## In$_{3}$Cu$_{5}$O$_{4}$ [#12], at a pressure of 5 GPa
RPBE+D3 results
computed band gap: 0.00 eV

## Ga$_{2}$TeSe [#160], biaxial ε$_{∥}$ = -1.5%, (0001) plane
HSE06@PBE results
computed band gap: 1.02 eV
measured: GaTe0.5Se0.5 (alloy, monoclinic, C2/m): band gap 1.8 eV (nanostructure, photoluminescence)

## PbSnTe$_{2}$ [#51], biaxial ε$_{∥}$ = +0.5%, (001) plane
LAK results
computed band gap: 0.00 eV

## PtNiSi [I-4m2]
revPBE results
computed band gap: 0.00 eV
measured: PtNiSi (P-62m): band gap 0 eV (metallic, no gap)

## In$_{3}$PAs$_{2}$ [#156]
HSEsol results
computed band gap: 0.60 eV
measured: In3PAs2 (alloy, F-43m): band gap 0.7 eV (0 K, transmission edge and photoluminescence)

## WCo$_{3}$ [#194], lattice fixed to that of WRu$_{3}$
GGA-PBEsol results
computed band gap: 0.00 eV

## WMoTe$_{4}$ [#164], biaxial ε$_{∥}$ = +0.75%, (0001) plane
HSE06@PBE results
computed band gap: 1.08 eV

## tetragonal Ag2CeGe2 [I4/mmm]
AM05 results
computed band gap: 0.00 eV
measured: band gap 0 eV (metallic, no gap)